When NiGe (Pnma) is measured, the volume is 13.40 Å³/atom (diffraction). According to r2SCAN meta-GGA, monoclinic NiGe (nickel germanide) (space group C2/m, No. 12) has a volume of 13.3 Å³ per atom.
At the DFT (PBEsol) level, tetragonal ZrPt₆Ag (space group P4/mmm, No. 123) ((001) in-plane biaxial strain of +1.2%) shows a computed band gap of 0.00 eV.
According to DFT-LDA, cubic PuTl₃ (space group Pm3̄m, No. 221) has a density of states within about 0.4 eV of the Fermi level of 1.738 states/eV per atom, a shear modulus (Hill average) of 31.48 GPa, a Young's modulus (Hill average) of 81.56 GPa, a Poisson's ratio (Hill average) of 0.295, a longitudinal speed of sound in a polycrystal of 2.743 km/s and a transverse speed of sound in a polycrystal of 1.478 km/s.
According to DFT (PBEsol), CuAu-ordered silver indium diselenide has an energy relative to the I-42d order of 10.13 meV/atom.
At the DFT (PBEsol) level, Rb2MnFeC6N6 (space group Fm-3m) (-0.5% uniaxial strain along [111]) shows a magnetic moment of 0.06 μB per atom.
According to MEAM (force field), CrNi3 (space group Pmmm) (+0.5% biaxial strain in the (001) plane) has a volume of 11.2 Å³ per atom.
When USb (Fm-3m) is measured, the bulk modulus is 73 GPa. According to DFT (PBEsol), hexagonal USb (uranium antimonide) (space group P6₃/mmc, No. 194) (NiAs-type before relaxation) has a bulk modulus of 72 GPa.
At the TASK level, orthorhombic CBr₄N₂S₃ (space group Pna2₁, No. 33) (external pressure of 2 GPa) shows a computed band gap of 1.61 eV.
According to PET-OMAD-S (machine-learned potential), orthorhombic Ca₂Ag (space group Pnma, No. 62) has an elastic Debye temperature of 202.3 K.
At the r2SCAN meta-GGA level, trigonal Ni₇Cu₂ (space group P3̄1m, No. 162) shows a formation energy of 0.04 eV per atom.
According to DFT (PBEsol), VNi (space group Pm-3m) has a volume of 11.9 Å³ per atom.
According to mBJ, CsHgAs3O6 (space group R3) has an electron effective mass of 1.28 electron masses.
At the DFT (PBEsol) level, monoclinic Ca₅P₈ (space group C2/m, No. 12) ((001) in-plane biaxial strain of -1%) shows an electron effective mass of 0.46 electron masses.
According to optB88-vdW, monoclinic CrSbBi (space group C2/m, No. 12) (remark: doubtful: it includes the strain energy of another functional's geometry) has a formation energy of 0.26 eV per atom.
According to r2SCAN meta-GGA, tetragonal Na₂AlH₅ (space group P4/mmm, No. 123) ((110) in-plane biaxial strain of +3.6%) has a volume of 12.4 Å³ per atom.
At the HSE06+D3(BJ) level, monoclinic C₄H₁₀N₂S₄ (space group P2₁/c, No. 14) (+1.5% shear deformation between [010] and [001]) shows a computed smallest direct gap of 1.618 eV and a hole mass (harmonic mean over directions) of 1.308 m_e.
Measurements on CoPt (P4/mmm) find a net moment of 1.2 μB/atom. According to r2SCAN+SOC, L10 CoPt (space group P4/mmm, No. 123) has a magnetic moment of 1.21 μB per atom.
At the r2SCAN meta-GGA level, orthorhombic WNiCu (space group Cmmm, No. 65) shows a density of 13.37 g/cm³, a mean distance to the nearest neighbour of 2.536 Å, a lattice constant a of 3.570 Å, a lattice constant b of 11.12 Å, a lattice constant c of 3.831 Å and a mean distance from the Cu site to its 13 nearest neighbours of 2.701 Å.
At the r2SCAN meta-GGA level, Ti5W2 (space group I4/mmm) shows a density of states within about 0.2 eV of the Fermi level of 1.530 states/eV per atom.
At the LAK level, monoclinic Ti₃Al₇ (space group C2/m, No. 12) shows a computed band gap of 0.00 eV.
At the r2SCAN meta-GGA level, CsCl-type PdIn ((111) in-plane biaxial strain of -3%) shows a volume of 17.1 Å³ per atom.
At the HSE06 hybrid DFT level, tetragonal Ca₆SiGeO₂ (space group P4/mmm, No. 123) shows a volume of 20.9 Å³ per atom.
At the DFT (PBEsol) level, monoclinic MgCd₂Sn₂O₅ (space group Cm, No. 8) shows a computed band gap of 0.73 eV.
At the DFT-LDA level, Sb4TeSe3Cl4 (space group P3m1) (-2.4% biaxial strain in the (0001) plane, other dimensions held) shows a hole mass (harmonic mean over directions) of 0.343 m_e, an energy relative to the unstrained cell of 9.335 meV/atom and a mean in-plane stress, positive in tension of -2.365 GPa.
According to r2SCAN meta-GGA, monoclinic Mg₂Y₂Rh₄SnSi₃ (space group C2/m, No. 12) has a density of states within about 0.4 eV of the Fermi level of 0.431 states/eV per atom and an energy relative to the Cm order of 9.414 meV/atom.
At the DFT-LDA level, MgCo2Pb (space group P4/mmm) shows an elastic Debye temperature of 348.8 K.
At the HSE06 hybrid DFT level, rhombohedral MgCuCl₃ (space group R3̄, No. 148) shows a computed smallest direct gap of 4.479 eV.
At the MACE-MPA-0 (machine-learned potential) level, tetragonal AgCo₃Al₄ (space group P4/mmm, No. 123) shows a lowest optical phonon at the zone centre (negative if imaginary) of 62.67 cm⁻¹.
At the r2SCAN meta-GGA level, cubic CrMn₂Pt (space group Fm3̄m, No. 225) shows a bulk modulus of 137 GPa.
According to SevenNet-l3i5 (machine-learned potential), orthorhombic BiSbSTe₂ (space group Imm2, No. 44) has a lowest optical phonon at the zone centre (negative if imaginary) of -55.91 cm⁻¹.
At the DFT (PBEsol) level, orthorhombic CdBe₄S₃Te₂ (space group Imm2, No. 44) shows an electron effective mass of 0.56 electron masses.
At the r2SCAN+D3(BJ)-ATM level, triclinic HfTiSn₂Se₂Te₆ (space group P1, No. 1) shows a density of states within about 0.4 eV of the Fermi level of 0.361 states/eV per atom.